{"compound": "Pb2ZnGe2O7", "space_group": "P-421m", "system": "at 9 GPa", "method": "DFT-HSE06", "calculated band gap Eg [eV]": 3.30}
{"compound": "tetragonal Cs2TeO2F4", "space_group": "I4/mmm", "system": "P = 2 GPa", "method": "B3PW91", "calculated band gap Eg [eV]": 5.62}
{"compound": "orthorhombic Y2Ni3", "space_group": "Cmce", "system": "lattice fixed to that of Sc2Ni3", "method": "r²SCAN+rVV10", "calculated band gap Eg [eV]": 0.00}
{"compound": "rhombohedral GaAlSb2", "space_group": "R3m", "method": "revTPSS", "calculated band gap Eg [eV]": 0.59}
{"compound": "Au3AsSe4", "space_group": "P-43m", "method": "PBEsol+D3(BJ)", "calculated band gap Eg [eV]": 0.00}
{"compound": "trigonal Sn2Mg2SSe3", "space_group": "P3m1", "method": "GW (G0W0@HSE06)", "calculated band gap Eg [eV]": 1.84}
{"compound": "monoclinic Al8P5As3", "space_group": "Pm", "method": "DFT-r2SCAN", "calculated band gap Eg [eV]": 1.71}
{"compound": "Cd3S2Te", "space_group": "Immm", "method": "r²SCAN-L", "calculated band gap Eg [eV]": 0.00}
{"compound": "orthorhombic FePt5", "space_group": "Cmmm", "method": "mBEEF", "calculated band gap Eg [eV]": 0.00}
{"compound": "trigonal Na2BaMnP2O8", "space_group": "P-3m1", "method": "DFT-HSE06", "calculated band gap Eg [eV]": 5.36}
{"compound": "Ru3Co", "space_group": "Immm", "system": "on the lattice of Fe3Co", "method": "DFT-PBEsol", "calculated band gap Eg [eV]": 0.00}
{"compound": "trigonal Sn3Zr2SSe9", "space_group": "P3m1", "system": "uniaxially strained by +3% along [11-20]", "method": "DFT (LDA)", "remark": "doubtful: the gap is so narrow that the bands may be crossed or inverted", "calculated band gap Eg [eV]": 0.02}
{"compound": "monoclinic C13H10N4Se5", "space_group": "C2", "method": "DD-RSH-CAM", "remark": "doubtful: the cells may differ in a second way, such as a distortion that only some of them made, so their differences needn't come from the stated change", "calculated band gap Eg [eV]": 1.91}
{"compound": "monoclinic SnSi4O9", "space_group": "C2", "system": "P = 3 GPa", "method": "evGW0@r²SCAN", "calculated band gap Eg [eV]": 5.52}
{"compound": "monoclinic AgCu2In5", "space_group": "Cm", "system": "biaxially strained by -1.6% in the (001) plane", "method": "HSE12", "calculated band gap Eg [eV]": 0.00}
{"compound": "trigonal WHfS2Te2", "space_group": "P-3m1", "system": "biaxially strained by -0.5% in the (0001) plane", "method": "HSE06+D3(BJ)", "calculated band gap Eg [eV]": 0.00}
{"compound": "triclinic C10H12Br2CuN4O2", "space_group": "P-1", "system": "P = 4 GPa", "method": "BEEF-vdW", "calculated band gap Eg [eV]": 0.42}
{"compound": "Sr2GaSiAs", "space_group": "P21/m", "method": "WC", "calculated band gap Eg [eV]": 0.00}
{"compound": "orthorhombic BaCaPb", "space_group": "Pnma", "system": "biaxially strained by -1% in the (100) plane", "method": "DFT (LDA)", "calculated band gap Eg [eV]": 0.27}
{"compound": "trigonal Pd2AuTe6", "space_group": "P-31m", "system": "ordered P-31m structure with 67% unlike-atom pairs", "method": "WC", "calculated band gap Eg [eV]": 0.00}
{"compound": "WMoS3Se", "system": "2D sheet, uniaxial strain εyy = +1%, y in-plane and ⊥ shortest lattice vector", "method": "GW (G0W0@r²SCAN)", "calculated band gap Eg [eV]": 2.57}
{"compound": "rhombohedral Hf3Ti2O10", "space_group": "R-3m", "method": "DFT-HSE06", "calculated band gap Eg [eV]": 3.25}
{"compound": "hexagonal cadmium selenide", "space_group": "P63/mmc", "system": "starting prototype: NiAs", "method": "rSCAN", "calculated band gap Eg [eV]": 0.56, "lab value": "CdSe (P63mc): band gap = 1.8 eV (295 K)"}
{"compound": "rhombohedral BaPb3", "space_group": "R-3m", "system": "biaxially strained by -0.8% in the (0001) plane", "method": "MS2", "calculated band gap Eg [eV]": 0.00, "lab value": "unstrained BaPb3 (R-3m): band gap = 0 eV (a metal, no gap)"}
{"compound": "α-tetrathiafulvalene (C6H4S4)", "space_group": "P21/c", "system": "biaxially strained by +0.5% in the (001) plane", "method": "BEEF-vdW", "calculated band gap Eg [eV]": 1.38}
{"compound": "SnZrO3", "space_group": "Amm2", "system": "+1% biaxial strain in the (010) plane", "method": "DD-r²SCANH", "calculated band gap Eg [eV]": 3.39}
{"compound": "orthorhombic Pd2CdAuZn", "space_group": "Cmcm", "method": "DFT-r2SCAN", "calculated band gap Eg [eV]": 0.00}
{"compound": "monoclinic Ti2NbSnS8", "space_group": "P2/m", "system": "lattice fixed to that of Hf2NbSnS8", "method": "TPSS", "calculated band gap Eg [eV]": 0.00}
{"compound": "Ca2ZnO3", "space_group": "P-3m1", "method": "rMS-RPBEl", "calculated band gap Eg [eV]": 3.10}
{"compound": "tetragonal HfVSb", "space_group": "I4/mmm", "system": "biaxially strained by +0.5% in the (110) plane", "method": "DFT-PBEsol", "calculated band gap Eg [eV]": 0.00}
{"compound": "tetragonal WPd8", "space_group": "I4/mmm", "method": "DFT-HSE06", "calculated band gap Eg [eV]": 0.00}
{"compound": "tetragonal Li2InGaS4", "space_group": "I-42m", "method": "DFT (LDA)", "calculated band gap Eg [eV]": 1.84}